Cs4Au2AsP (Amm2, No. 38) / PET-OMat-S (machine-learned potential) / V/N 37.9 Å³/atom
Cs2RbTaS2Se2 (Ccc2, No. 37) / HSE / V/N 38.5 Å³/atom
RbKCdTe (F-43m) / HSE / V/N 39.6 Å³/atom
H3PS4 (Cm, No. 8) / rev-vdW-DF2 / V/N 19.7 Å³/atom
C28H26Ge2 (P-1, No. 2) / r2SCAN+D3(BJ) / V/N 10.4 Å³/atom
Ag12In3Bi (Im-3m, No. 229) / PET-OMAD-S (machine-learned potential) / V/N 18.2 Å³/atom
CO2 (P42/mnm, No. 136) / r2SCAN+D4 / V/N 14.0 Å³/atom [measured: CO2 (Pa-3): volume 14.82 Å³/atom (150 K, diffraction)]
Pt16ZrBi (C2/m, No. 12) / GGA-PBEsol / V/N 15.7 Å³/atom
Y5CSe4 (I4/m, No. 87) / DFT-LDA / V/N 21.1 Å³/atom
Hg3Cd3SSe5 (P3m1, No. 156) / PET-MAD-S 1.6 (machine-learned potential) / V/N 28.7 Å³/atom
CoNi7B4 (Cmm2) / r²SCAN / V/N 8.5 Å³/atom
B2 TiPt (Pm-3m, No. 221) / HSE / V/N 15.7 Å³/atom [measured: volume 16.26 Å³/atom (diffraction)]
ZnAl2GeN4 (Pm, No. 6) / r²SCAN / V/N 10.9 Å³/atom
TaRh (P4/mmm, No. 123) / GGA-PBEsol / V/N 15.4 Å³/atom
bcc In / SCAN / V/N 26.1 Å³/atom [measured: In (I4/mmm): volume 26.02 Å³/atom (diffraction)]
Pb2BiNbO6 (C2/m, No. 12) / r²SCAN / V/N 15.1 Å³/atom
SnZrS3Te (P3m1, No. 156) / DFT-LDA / V/N 23.3 Å³/atom
TiMoAlC (P-3m1, No. 164) / r²SCAN / V/N 13.5 Å³/atom
V5Ru2Fe (I4/mmm) / MACE-MPA-0 (machine-learned potential) / V/N 13.1 Å³/atom
LiCa2AlSe4 (I-4, No. 82) / rSCAN / V/N 28.8 Å³/atom
NiTi (P31m, No. 157), P = 4 GPa / EAM (force field) (remark: doubtful) / V/N 13.7 Å³/atom [measured: NiTi (P21/m) at ambient pressure: volume 13.68 Å³/atom (diffraction)]
alpha-quartz GeO2 (P3121, No. 152), -1% strain applied along the [0001] axis / rigid-ion Morse (force field) / V/N 16.4 Å³/atom [measured: unstrained GeO2 (P3121): volume 13.54 Å³/atom (298 K, diffraction)]
Zn3Hg2STe4 (R3m) / HISS / V/N 29.0 Å³/atom
Mo2WCo5Ni4 (Pmm2, No. 25), P = 6 GPa / r²SCAN / V/N 11.2 Å³/atom
AgSe2Br6 (P-1, No. 2), P = 1 GPa / r2SCAN+D3(BJ) / V/N 28.8 Å³/atom
HgPbSeTe (R3m, No. 160) / r²SCAN / V/N 37.3 Å³/atom
Hf3TiP4 (P3m1, No. 156) / r²SCAN / V/N 17.3 Å³/atom
YCuSi (P63/mmc, No. 194) / PET-OMat-S (machine-learned potential) / V/N 18.5 Å³/atom [measured: volume 18.49 Å³/atom (diffraction)]
Ag3TeSe4 (Cmmm), -1% uniaxial strain along [001] / PET-OMat-S (machine-learned potential) (remark: doubtful: the cells may differ in a second way, such as a distortion that only some of them made, so their differences needn't come from the stated change) / V/N 22.9 Å³/atom
TiFe4Ir (F-43m, No. 216), parallel spins / r²SCAN (remark: doubtful) / V/N 12.9 Å³/atom
HfTaS3Te (P3m1, No. 156) / rev-vdW-DF2 / V/N 22.2 Å³/atom
MgCdHg2Se4 (P-1) / GGA-PBEsol / V/N 25.3 Å³/atom